LDA gives zirconium replacing titanium (Zr$_{Ti}$) in Li$_{5}$TiNAs$_{2}$ (P4/mmm) (1 in 4) a density of states within about 0.4 eV of the Fermi level of 0.170 states/eV per atom.
SevenNet-0 (machine-learned potential) gives In$_{8}$SeS$_{5}$ (P2/m) (remark: doubtful: it relaxed to a cell whose proportions differ from the given one's by over 8%) a shear modulus (Hill average) of 10.87 GPa, a Young's modulus (Hill average) of 28.32 GPa, a highest zone-centre vibration of the computed cell of 250.9 cm⁻¹ and an energy of mixing from In4Se3 and In4S3 in the Pnnm structure of 0.798 meV/atom.
PBE predicts that the (100) surface of NbVAsP (Imm2) (8.3 Å film) has a work function of 4.53 eV.
PBE gives Sc$_{2}$TaNbO$_{8}$ (P2) a mean electron mass of 2.04 electron masses.
HSE06@PBE gives a 2D sheet of 4H-GaSe (1 layer) an ionization potential of 6.30 eV. Measurements on GaSe (P-6m2) find an ionisation energy of 5.4 eV (ultraviolet photoemission in ultrahigh vacuum).
PBEsol predicts that a (11$\bar{2}$0) slab of HfZrC$_{2}$ (P$\bar{6}$m2) (5.0 Å film) has a surface energy of 3.64 J/m².
r2SCAN predicts that aluminum replacing germanium (Al$_{Ge}$) (site 5 of 5) in GeC (Cm) (1 in 15) has a lattice constant a of 5.592 Å, a lattice constant b of 3.229 Å, a lattice constant c of 13.36 Å, a mean distance from the doped site to its 4 nearest neighbours of 2.002 Å and a change in volume per atom of 0.165 %.
PBE gives a (101) slab of L10 AuAg (7.2 Å film) a mean distance to the nearest neighbour of 2.916 Å, a distance between the film's outermost nuclei of 4.809 Å and a shortest distance between two atoms of 2.912 Å.
SevenNet-0 (machine-learned potential) predicts that cubic CaSnO$_{3}$ has a longitudinal speed of sound in a polycrystal of 7.201 km/s, a transverse speed of sound in a polycrystal of 4.092 km/s and an elastic Debye temperature of 569.5 K. Experimentally, CaSnO3 (orthorhombic, Pnma) has a longitudinal speed of sound of 6.97 km/s (polycrystal). Experimentally, CaSnO3 (perovskite structure, Pnma) has a transverse speed of sound of 3.87 km/s (polycrystal).
LAK predicts that a (001) slab of SnGe$_{2}$O$_{6}$ (C2/c) (5.3 Å film) has an electron affinity of 5.35 eV.
PBEsol predicts that Cd$_{6}$Te$_{3}$S$_{2}$Se (Cm) has a mean electron mass of 0.07 electron masses.
PET-OMat-S+D3(BJ) (machine-learned potential) gives a neutral Al vacancy in In2GaAlN4 (P3m1) (32-atom cell, from the pure elements) a defect formation energy of 8.31 eV.
PBE gives a neutral Si vacancy (site 1 of 2) in HfZrSi2O8 (I-4m2) (36-atom cell, from the pure elements) a defect formation energy of 14.54 eV.
HSE06@PBE predicts that a (010) slab of Mg$_{2}$ZnSi$_{3}$N$_{6}$ (Cm) (9.2 Å film) has an electron affinity of 3.05 eV.
PBEsol gives a neutral silicon monovacancy (V$_{Si}$) in beta-cristobalite SiO$_{2}$ (I$\bar{4}$2d) (24-atom cell) a net spin moment of the cell of 3.999 μB and a largest spin moment on one atom of 0.719 μB.
HSEsol gives Se substituting for N in GaAl3N4 (P-43m) (1 in 16) a computed widest gap near the Fermi level of 2.748 eV and a computed gap between filled and empty levels of 0.000 eV. Experiment gives Al0.75Ga0.25N (alloy, wurtzite, P63mc) a band gap of 5.25 eV (film, 300 K, deep-UV photoluminescence).
PBEsol gives a (001) slab of CrMnAlSb (P2$_{1}$) (9.9 Å film) a net moment of 1.20 μB per atom.
PBEsol gives the (010) surface of Ag3O4 (P21/c) (4.6 Å film) a mean distance to the nearest neighbour of 1.985 Å, a distance between the film's outermost nuclei of 3.046 Å and a shortest distance between two atoms of 1.973 Å.
PBEsol predicts that a (100) slab of V$_{3}$B$_{4}$ (Immm) (7.4 Å film) has a density of states within about 0.2 eV of the Fermi level of 0.437 states/eV per atom.
PET-MAD-S 1.6 (machine-learned potential) predicts that TiMo$_{2}$WGe$_{8}$ (Pm) has a shear modulus (Hill average) of 102.2 GPa, a Young's modulus (Hill average) of 248.2 GPa, a highest zone-centre vibration of the computed cell of 325.8 cm⁻¹, an energy of mixing from TiMo3Ge8 and TiW3Ge8 in the Pm structure of 2.702 meV/atom, a Poisson's ratio (Hill average) of 0.215 and a longitudinal speed of sound in a polycrystal of 5.653 km/s.
PBE gives a neutral tin monovacancy (V$_{Sn}$) in SnSi$_{7}$ (R3) (32-atom cell, Si-rich) (remark: doubtful: it includes the strain energy of another functional's geometry) a defect formation energy of 2.77 eV.
PBEsol gives the (001) surface of KNa2SbS4 (I-42m) (3.9 Å film) an ionization potential of 6.23 eV.
revPBE gives Ba$_{2}$CaReS$_{6}$ (I4/m) (remark: doubtful: the average over energy may be far from the value at the Fermi level itself, and can even change the other way) a density of states within about 0.4 eV of the Fermi level of 0.473 states/eV per atom.
PBEsol gives magnesium replacing lithium (Mg$_{Li}$) (site 1 of 3) in Li$_{4}$MoCrO$_{8}$ (Amm2) (1 in 8) a net spin moment of the cell of 1 μB and a largest spin moment on one atom of 0.591 μB.